Calculated properties

formula & symmetry & case & functional & remark & result & experiment \\
\hline
InAlS$_2$ & R$\bar{3}$m, rhombohedral & - & SevenNet-0 (machine-learned potential) & - & single-crystal elastic constant C44 14.07 GPa; polycrystalline Poisson's ratio ν (Hill average) 0.312; longitudinal wave speed c$_L$ in a polycrystal 4.391 km s⁻¹; isotropic aggregate V$_S$ 2.294 km s⁻¹; Debye temperature derived from elastic moduli 278.0 K & - \\
Sc$_5$RuAu$_4$ & P4/mmm, tetragonal & - & PET-OMat-S (machine-learned potential) & - & single-crystal elastic constant C44 48.27 GPa; polycrystalline Poisson's ratio ν (Hill average) 0.341; longitudinal wave speed c$_L$ in a polycrystal 4.083 km s⁻¹; isotropic aggregate V$_S$ 2.006 km s⁻¹; Debye temperature derived from elastic moduli 251.2 K & - \\
SiPd$_2$ & I4/mmm, tetragonal & - & SevenNet-0 (machine-learned potential) & doubtful: it relaxed to a cell whose proportions differ from the given one's by over 8% & single-crystal elastic constant C44 19.85 GPa; highest Γ-point phonon frequency of the simulation cell 228.9 cm-1; polycrystalline Poisson's ratio ν (Hill average) 0.441; longitudinal wave speed c$_L$ in a polycrystal 4.475 km s⁻¹; isotropic aggregate V$_S$ 1.452 km s⁻¹; Debye temperature derived from elastic moduli 202.3 K & SiPd2 (P-62m): Debye temperature = 337 K (calorimetric, low-temperature specific heat) \\
CdGa4Sb4Se & R3m & - & PET-MAD-S 1.6 (machine-learned potential) & - & single-crystal elastic constant C44 22.79 GPa; polycrystalline Poisson's ratio ν (Hill average) 0.271; longitudinal wave speed c$_L$ in a polycrystal 3.873 km s⁻¹; isotropic aggregate V$_S$ 2.171 km s⁻¹; Debye temperature derived from elastic moduli 234.3 K & - \\
Cu$_6$Si & P4/mmm, tetragonal & - & PET-OMat-S (machine-learned potential) & - & single-crystal elastic constant C44 64.85 GPa; polycrystalline Poisson's ratio ν (Hill average) 0.394; longitudinal wave speed c$_L$ in a polycrystal 4.720 km s⁻¹; isotropic aggregate V$_S$ 1.973 km s⁻¹; Debye temperature derived from elastic moduli 283.9 K & - \\
Ti2CrIr2NiAl2 & P-4m2 & - & PET-OMat-S (machine-learned potential) & - & single-crystal elastic constant C44 112.6 GPa; polycrystalline Poisson's ratio ν (Hill average) 0.325; longitudinal wave speed c$_L$ in a polycrystal 5.527 km s⁻¹; isotropic aggregate V$_S$ 2.815 km s⁻¹; Debye temperature derived from elastic moduli 391.5 K & - \\
Pb$_5$STe$_4$ & R$\bar{3}$m, rhombohedral & - & PET-OMat-S (machine-learned potential) & - & single-crystal elastic constant C44 31.76 GPa; polycrystalline Poisson's ratio ν (Hill average) 0.292; longitudinal wave speed c$_L$ in a polycrystal 2.887 km s⁻¹; isotropic aggregate V$_S$ 1.566 km s⁻¹; Debye temperature derived from elastic moduli 161.2 K & - \\
Be$_2$Zn$_3$S$_3$Te$_2$ & R3m, rhombohedral & - & MACE-MPA-0 (machine-learned potential) & - & single-crystal elastic constant C44 21.62 GPa; polycrystalline Poisson's ratio ν (Hill average) 0.321; longitudinal wave speed c$_L$ in a polycrystal 4.374 km s⁻¹; isotropic aggregate V$_S$ 2.245 km s⁻¹; Debye temperature derived from elastic moduli 270.4 K & - \\
NbCr$_3$CN$_3$ & P3m1, trigonal & - & PET-OMat-S (machine-learned potential) & - & single-crystal elastic constant C44 186.3 GPa; polycrystalline Poisson's ratio ν (Hill average) 0.235; longitudinal wave speed c$_L$ in a polycrystal 8.618 km s⁻¹; isotropic aggregate V$_S$ 5.070 km s⁻¹; Debye temperature derived from elastic moduli 801.4 K & - \\
NaCl-type indium arsenide & - & lattice fixed to that of InP & HSE06 & - & single-crystal elastic constant C44 23.49 GPa; polycrystalline Poisson's ratio ν (Hill average) 0.342; longitudinal wave speed c$_L$ in a polycrystal 4.745 km s⁻¹; isotropic aggregate V$_S$ 2.328 km s⁻¹; Debye temperature derived from elastic moduli 284.1 K & unstrained InAs (F-43m): Poisson's ratio = 0.282 (isotropic average of measured elastic constants), longitudinal speed of sound = 4.28 km/s, transverse speed of sound = 2.35 km/s; unstrained InAs (sphalerite, F-43m): Debye temperature = 249 K \\
BaSmFe$_2$O$_5$ & P4/mmm, tetragonal & - & SevenNet-0 (machine-learned potential) & - & single-crystal elastic constant C44 32.76 GPa; polycrystalline Poisson's ratio ν (Hill average) 0.330; longitudinal wave speed c$_L$ in a polycrystal 5.157 km s⁻¹; isotropic aggregate V$_S$ 2.596 km s⁻¹; Debye temperature derived from elastic moduli 361.6 K & - \\
NbMoO5 & P4/nmm & - & MACE-MPA-0 (machine-learned potential) & - & single-crystal elastic constant C44 30.98 GPa; polycrystalline Poisson's ratio ν (Hill average) 0.321; longitudinal wave speed c$_L$ in a polycrystal 5.448 km s⁻¹; isotropic aggregate V$_S$ 2.795 km s⁻¹; Debye temperature derived from elastic moduli 377.1 K & - \\
MgCd$_3$Te$_4$ & P$\bar{4}$3m, cubic & - & PBEsol & - & single-crystal elastic constant C44 18.51 GPa; polycrystalline Poisson's ratio ν (Hill average) 0.350; longitudinal wave speed c$_L$ in a polycrystal 3.285 km s⁻¹; isotropic aggregate V$_S$ 1.576 km s⁻¹; Debye temperature derived from elastic moduli 162.8 K & - \\
ZrMoSi$_2$C$_4$ & P3m1, trigonal & - & MACE-MPA-0 (machine-learned potential) & doubtful: it relaxed to a cell whose proportions differ from the given one's by over 8% & single-crystal elastic constant C44 50.51 GPa; polycrystalline Poisson's ratio ν (Hill average) 0.337; longitudinal wave speed c$_L$ in a polycrystal 7.327 km s⁻¹; isotropic aggregate V$_S$ 3.637 km s⁻¹; Debye temperature derived from elastic moduli 525.7 K & - \\
V$_5$Ir$_4$Pd & P4/mmm, tetragonal & - & PET-MAD-S 1.6 (machine-learned potential) & - & single-crystal elastic constant C44 113.4 GPa; polycrystalline Poisson's ratio ν (Hill average) 0.327; longitudinal wave speed c$_L$ in a polycrystal 5.088 km s⁻¹; isotropic aggregate V$_S$ 2.581 km s⁻¹; Debye temperature derived from elastic moduli 359.1 K & - \\
In$_3$Al$_3$As$_2$Sb$_4$ & P3m1, trigonal & - & PBEsol & - & single-crystal elastic constant C44 20.68 GPa; polycrystalline Poisson's ratio ν (Hill average) 0.292; empirically predicted hardness H$_V$ 3.779 GPa; longitudinal wave speed c$_L$ in a polycrystal 4.156 km s⁻¹; isotropic aggregate V$_S$ 2.252 km s⁻¹; Debye temperature derived from elastic moduli 241.3 K & - \\
AuCu2GaS4 & I-42m & - & PET-OMat-S (machine-learned potential) & - & single-crystal elastic constant C44 25.66 GPa; polycrystalline Poisson's ratio ν (Hill average) 0.396; longitudinal wave speed c$_L$ in a polycrystal 4.221 km s⁻¹; isotropic aggregate V$_S$ 1.754 km s⁻¹; Debye temperature derived from elastic moduli 219.2 K & - \\
Mg$_6$Ir$_2$Ag & P$\bar{3}$m1, trigonal & - & MACE-MPA-0 (machine-learned potential) & - & single-crystal elastic constant C44 22.74 GPa; polycrystalline Poisson's ratio ν (Hill average) 0.340; longitudinal wave speed c$_L$ in a polycrystal 4.265 km s⁻¹; isotropic aggregate V$_S$ 2.098 km s⁻¹; Debye temperature derived from elastic moduli 270.9 K & - \\
B2 MgY & Pm-3m & - & LDA & - & single-crystal elastic constant C44 41.85 GPa; polycrystalline Poisson's ratio ν (Hill average) 0.297; longitudinal wave speed c$_L$ in a polycrystal 4.510 km s⁻¹; isotropic aggregate V$_S$ 2.422 km s⁻¹; Debye temperature derived from elastic moduli 273.6 K & C44 = 39 GPa \\
RhIn$_2$ & Fm$\bar{3}$m, cubic & - & PBEsol & - & single-crystal elastic constant C44 32.06 GPa; polycrystalline Poisson's ratio ν (Hill average) 0.366; longitudinal wave speed c$_L$ in a polycrystal 4.120 km s⁻¹; isotropic aggregate V$_S$ 1.892 km s⁻¹; Debye temperature derived from elastic moduli 231.4 K & - \\
In2Al3As4Bi & I-4m2 & - & PET-MAD-S 1.6 (machine-learned potential) & - & single-crystal elastic constant C44 40.02 GPa; polycrystalline Poisson's ratio ν (Hill average) 0.282; longitudinal wave speed c$_L$ in a polycrystal 4.376 km s⁻¹; isotropic aggregate V$_S$ 2.410 km s⁻¹; Debye temperature derived from elastic moduli 267.2 K & - \\
Mn$_4$FePtCo$_4$ & P4mm, tetragonal & - & MACE-MPA-0 (machine-learned potential) & - & single-crystal elastic constant C44 135.7 GPa; polycrystalline Poisson's ratio ν (Hill average) 0.286; longitudinal wave speed c$_L$ in a polycrystal 5.195 km s⁻¹; isotropic aggregate V$_S$ 2.845 km s⁻¹; Debye temperature derived from elastic moduli 410.0 K & - \\
ZnHg$_5$S$_2$Te$_4$ & P3m1, trigonal & - & PBEsol & - & single-crystal elastic constant C44 13.10 GPa; polycrystalline Poisson's ratio ν (Hill average) 0.354; longitudinal wave speed c$_L$ in a polycrystal 2.986 km s⁻¹; isotropic aggregate V$_S$ 1.420 km s⁻¹; Debye temperature derived from elastic moduli 152.6 K & - \\
CaAu$_3$Ni$_2$ & P6/mmm, hexagonal & lattice fixed to that of BaAu$_3$Ni$_2$ & SevenNet-0 (machine-learned potential) & - & single-crystal elastic constant C44 22.69 GPa; polycrystalline Poisson's ratio ν (Hill average) 0.350; longitudinal wave speed c$_L$ in a polycrystal 3.470 km s⁻¹; isotropic aggregate V$_S$ 1.667 km s⁻¹; Debye temperature derived from elastic moduli 207.3 K & - \\
Zr8Ru3Zn & P4/mmm & - & MACE-MPA-0 (machine-learned potential) & - & single-crystal elastic constant C44 52.76 GPa; polycrystalline Poisson's ratio ν (Hill average) 0.347; longitudinal wave speed c$_L$ in a polycrystal 5.155 km s⁻¹; isotropic aggregate V$_S$ 2.498 km s⁻¹; Debye temperature derived from elastic moduli 310.3 K & - \\
LaCu2Ga2 & P4/nmm & on the lattice of SrCu2Ga2 & MACE-MPA-0 (machine-learned potential) & - & single-crystal elastic constant C44 35.73 GPa; polycrystalline Poisson's ratio ν (Hill average) 0.303; longitudinal wave speed c$_L$ in a polycrystal 3.841 km s⁻¹; isotropic aggregate V$_S$ 2.040 km s⁻¹; Debye temperature derived from elastic moduli 252.6 K & - \\
Zr$_4$AgIn$_3$ & P4/mmm, tetragonal & - & SevenNet-0 (machine-learned potential) & - & single-crystal elastic constant C44 44.75 GPa; polycrystalline Poisson's ratio ν (Hill average) 0.395; longitudinal wave speed c$_L$ in a polycrystal 4.155 km s⁻¹; isotropic aggregate V$_S$ 1.728 km s⁻¹; Debye temperature derived from elastic moduli 207.9 K & - \\
NbMoW$_5$ & Cm, monoclinic & - & MACE-MPA-0 (machine-learned potential) & - & single-crystal elastic constant C44 154.1 GPa; polycrystalline Poisson's ratio ν (Hill average) 0.325; longitudinal wave speed c$_L$ in a polycrystal 5.690 km s⁻¹; isotropic aggregate V$_S$ 2.898 km s⁻¹; Debye temperature derived from elastic moduli 381.5 K & - \\
TaMoCo6 & I4mm & - & EAM (force field) & - & single-crystal elastic constant C44 105.2 GPa; polycrystalline Poisson's ratio ν (Hill average) 0.367; longitudinal wave speed c$_L$ in a polycrystal 4.927 km s⁻¹; isotropic aggregate V$_S$ 2.258 km s⁻¹; Debye temperature derived from elastic moduli 327.9 K & - \\
Cu$_2$SnSiP$_4$ & I$\bar{4}$, tetragonal & - & PET-OMAD-S (machine-learned potential) & - & single-crystal elastic constant C44 30.09 GPa; polycrystalline Poisson's ratio ν (Hill average) 0.387; longitudinal wave speed c$_L$ in a polycrystal 5.212 km s⁻¹; isotropic aggregate V$_S$ 2.238 km s⁻¹; Debye temperature derived from elastic moduli 282.1 K & - \\
HfCd & P4/nmm & on the lattice of HfAg & PBEsol & - & single-crystal elastic constant C44 99.65 GPa & - \\
Sr$_2$RuRhO$_6$ & R$\bar{3}$, rhombohedral & - & CHGNet 0.3.0 (machine-learned potential) & - & single-crystal elastic constant C44 40.06 GPa; polycrystalline Poisson's ratio ν (Hill average) 0.378; longitudinal wave speed c$_L$ in a polycrystal 5.615 km s⁻¹; isotropic aggregate V$_S$ 2.490 km s⁻¹; Debye temperature derived from elastic moduli 359.8 K & - \\